CdMg2Te4Zn in P-4m2 by PET-OMat-S+D3(BJ) (machine-learned potential) (remark: without LO-TO splitting) => highest Γ-point phonon frequency 291 cm⁻¹
K2O4RbRe in I-4, +1.6% (001) biaxial strain, out-of-plane dimension fixed by LC-ωPBE (remark: without LO-TO splitting) => highest Γ-point phonon frequency 901 cm⁻¹
GeSi4Sn3 in Pmm2 by GFN1-xTB (tight binding) (remark: without LO-TO splitting) => highest Γ-point phonon frequency 475 cm⁻¹
CaTiPd2 in P4/mmm by GGA-PBEsol (remark: without LO-TO splitting) => highest Γ-point phonon frequency 240 cm⁻¹
Br2ClHRb4 in P2/m, -1% uniaxial deformation along [001] by HSE (remark: without LO-TO splitting) => highest Γ-point phonon frequency 449 cm⁻¹
AgCuHf2 in P4mm by r²SCAN (remark: without LO-TO splitting) => highest Γ-point phonon frequency 172 cm⁻¹
CuSeO3 in P-1, at 6 GPa by r2SCAN+D3(BJ) (remark: not the ground state; without LO-TO splitting) => highest Γ-point phonon frequency 829 cm⁻¹
Ti2CuAl in Pmmm by EAM (force field) (remark: doubtful: it relaxed to a cell whose proportions differ from the given one's by over 8%; without LO-TO splitting) => highest Γ-point phonon frequency 297 cm⁻¹
In3Zr in I4/mmm, biaxially strained by -1.2% in the (001) plane by HSE (remark: without LO-TO splitting) => highest Γ-point phonon frequency 197 cm⁻¹
Ca3Ga3Ge2O14Sb in P321, with the lattice vectors of Sr3Ga3Ge2SbO14 by HSE (remark: without LO-TO splitting) => highest Γ-point phonon frequency 815 cm⁻¹
AsCuN2 in I-42d by PET-OMAD-S (machine-learned potential) (remark: without LO-TO splitting) => highest Γ-point phonon frequency 694 cm⁻¹
Fe2ILiO6 in R3 by HSE (remark: without LO-TO splitting) => highest Γ-point phonon frequency 714 cm⁻¹
AgCuIn2Se4 in I-4, under 4 GPa by GGA-PBEsol (remark: without LO-TO splitting) => highest Γ-point phonon frequency 232 cm⁻¹
RbBaHgBi in F-43m by GGA-PBEsol (remark: without LO-TO splitting) => highest Γ-point phonon frequency 90 cm⁻¹
BeHgS2Se2Zn2 in P2 by HSE (remark: without LO-TO splitting) => highest Γ-point phonon frequency 468 cm⁻¹
ceria (cerium(IV) oxide), biaxially strained by -1.6% in the (001) plane by GGA-PBEsol (remark: without LO-TO splitting) => highest Γ-point phonon frequency 464 cm⁻¹ [observed: unstrained CeO2 (fluorite, Fm-3m): highest zone-centre phonon = 465 cm⁻¹]